| formula | space group | case | method | V/N [Å³ per atom] | experiment |
|---|---|---|---|---|---|
| YAgOSe | No. 160 | - | GGA-PBEsol | 18.1 | - |
| MoReSe4 | No. 187 | - | PBE+D3(BJ) | 19.5 | - |
| CoPd | R-3m | at 3 GPa | MEAM (force field) | 13.0 | - |
| ZrSnGeSi3N8 | No. 160 | -1.2% uniaxial strain parallel to [0001] | r²SCAN | 10.2 | - |
| CdAuP3 | C2/m | -3% biaxial strain in the (010) plane | SevenNet-0 (machine-learned potential) | 19.9 | - |
| rutile SnO2 | No. 136 | under biaxial strain of +1% in the (001) plane | PBE+D3(BJ) | 12.8 | unstrained SnO2 (P42/mnm): volume 11.92 Å³/atom (diffraction) |
| Cd2SSe | No. 156 | under biaxial strain of +0.75% in the (11-20) plane | Stillinger-Weber (force field) | 26.5 | - |
| RbCdF3 | Pm-3m | - | CHGNet 0.3.0+D3(BJ) (machine-learned potential) | 17.9 | - |
| SnSi2Ge3 | No. 9 | under biaxial strain of -0.75% in the (001) plane | r²SCAN | 23.2 | - |
| Sc2CdS4 | No. 122 | - | PET-OMAD-S (machine-learned potential) | 20.3 | - |
| Hg2P3Cl | No. 15 | +0.8% uniaxial strain parallel to [100] | PET-OMAD-S (machine-learned potential) | 21.6 | - |
| MgCuO2 | No. 156 | - | MACE-MPA-0 (machine-learned potential) | 12.0 | - |
| RuCo5 | No. 12 | - | GGA-PBEsol | 10.9 | - |
| PtNi3Ge4 | No. 26 | +4.5% uniaxial strain parallel to [100] | LDA | 13.7 | - |
| cubic BAs | - | - | GGA-PBE | 13.9 | volume 13.63 Å³/atom (diffraction) |
| Al5P2As2Sb | Imm2 | - | GGA-PBEsol | 23.0 | - |